First-principles data

Calculations on ordered Hf$_{0.25}$Zr$_{0.75}$SnS$_{4}$ in P2/m, monoclinic with PET-MAD-S 1.6+D3(BJ) (machine-learned potential) yield a volume per atom of 23.2 Å³/atom.
With GGA-PBEsol, we obtain for the (10-10) surface plane of wurtzite CdTe (11.9 Å slab) a calculated band gap of 1.24 eV. When CdTe (wurtzite, P63mc) is measured, the band gap is 1.53 eV (nanostructure, micro-photoluminescence).
With vdW-DF-C09, we obtain for the (100) surface plane of LaFeSi in P4/nmm, tetragonal (6.1 Å slab) a magnetization M of 0.32 μB per atom.
Calculations on V substituting for Ta in TaMoS2Te2 in P-6m2 (1 in 4) with PBE+D3(BJ) yield a ΔE$_{sub}$ of 0.05 eV.
With GGA-PBE, we obtain for CoSnO$_{3}$ in R-3, rhombohedral a volumetric mass density of 6.397 g/cc, an average distance from each atom to its closest neighbor of 2.062 angstrom, an a-axis length of 5.348 angstrom, a c lattice constant of 14.19 angstrom and a mean separation ⟨d⟩ between tin and its 6 closest neighbors of 2.115 angstrom.
Calculations on ordered SrHf$_{0.5}$Ti$_{0.5}$O$_{3}$ in Fm-3m, cubic with vdW-DF-cx (remark: doubtful: the cell and its end members may not have kept one structure) yield a ΔE$_{mix}$ vs. Pm-3m SrTiO$_{3}$ and Pm-3m SrHfO$_{3}$ of 5.236 meV atom⁻¹.
Calculations on ordered CuIn$_{0.5}$Ga$_{0.5}$Se$_{2}$ in I-4, tetragonal with GGA-PBE yield an a-axis length of 5.778 angstrom and a c lattice constant of 11.54 angstrom.
With DFT-LDA, we obtain for the (010) surface plane of CoPtAl$_{2}$ in Pmc2$_{1}$, orthorhombic (5.2 Å slab) (remark: doubtful: it includes the strain energy of another functional's geometry) a surface energy of 1.91 J/m².
With HSE06 hybrid DFT, we obtain for the (0001) surface plane of trigonal Te in P3$_{1}$21, trigonal (8.0 Å slab) an E$_{vac}$ − E$_{F}$ of 5.14 eV. As measured, Te (P3121) has a work function of 5 eV (photoelectric).
With GGA-PBE, we obtain for the (11-20) surface plane of PtAu in P-6m2, hexagonal (8.3 Å slab) a DOS within ~0.2 eV of E$_{F}$ of 0.767 states/eV per atom.
Calculations on the (11-20) surface of FeCo2 in P-6m2 (6.1 Å film) with r2SCAN meta-GGA yield a calculated band gap of 0.00 eV.
With r2SCAN+D3(BJ), we obtain for a neutral As monovacancy (VAs) in Sc$_{2}$Ta$_{2}$GaAs in F222, orthorhombic (supercell size: 36 atoms) a DOS within ~0.4 eV of E$_{F}$ of 0.481 states/eV per atom.
With MACE-MPA-0 (machine-learned potential), we obtain for Ga incorporated on the Si sublattice (GaSi) in trigonal kalsilite (KAlSiO$_{4}$) (substitution level 1/6) a ΔE$_{sub}$ of 4.82 eV.
With GGA-PBEsol, we obtain for the (11-20) surface plane of ordered Ga$_{0.5}$Al$_{0.5}$P in P3m1, trigonal (7.7 Å slab) an ionization potential (IP) of 5.71 eV.
Calculations on the (11-20) surface plane of InScO$_{3}$ in R3c, rhombohedral (10.8 Å slab) with r2SCAN meta-GGA (remark: doubtful: it includes the strain energy of another functional's geometry) yield a surface energy of 1.56 J/m².
Calculations on Sn$_{3}$PbSe$_{2}$S$_{2}$ in P4/mmm, tetragonal with DFT-LDA yield an incompressibility of 65 GPa.
Calculations on Al$_{2}$CS in R3m, rhombohedral with GGA-PBE yield a volume per atom of 15.7 Å³/atom.
Calculations on zinc blende GaAs in F-43m, cubic with HSE06@PBE yield a calculated widest band gap in the vicinity of the Fermi level of 1.204 eV and a calculated ε(lowest unoccupied) − ε(highest occupied) of 1.204 eV. Experiment gives it a band gap of 1.43 eV (sphalerite, at Γ).
Calculations on Mg4Se3S in Pm-3m with GGA-PBE yield an a-axis length of 5.438 angstrom.
With MACE-MPA-0 (machine-learned potential), we obtain for B1 LiBr a volume per atom of 21.1 Å³/atom. Experimentally, it has a volume of 20.81 Å³/atom (diffraction).
With r2SCAN meta-GGA, we obtain for the (100) surface plane of Zr$_{4}$CP$_{4}$ in I4/mmm, tetragonal (4.6 Å slab) a calculated band gap of 0.69 eV.
Calculations on Co incorporated on the Ni sublattice (CoNi) in AgNiAl in I4mm, tetragonal (substitution level 1/9) with GGA-PBE yield an a-axis length of 2.989 angstrom, a c lattice constant of 9.515 angstrom, an average distance from the dopant site to its 4 nearest neighbors of 2.410 angstrom and a per-atom volume change ΔV/V$_{0}$ of -0.093 %.
Calculations on the (001) surface plane of rock salt TiN in Fm-3m, cubic (10.6 Å slab) with GGA-PBE yield a DOS within ~0.2 eV of E$_{F}$ of 0.434 states/eV per atom.
With GGA-PBEsol, we obtain for the (11-20) surface plane of TiHfCN in R3m, rhombohedral (4.7 Å slab) a DOS within ~0.2 eV of E$_{F}$ of 0.334 states/eV per atom.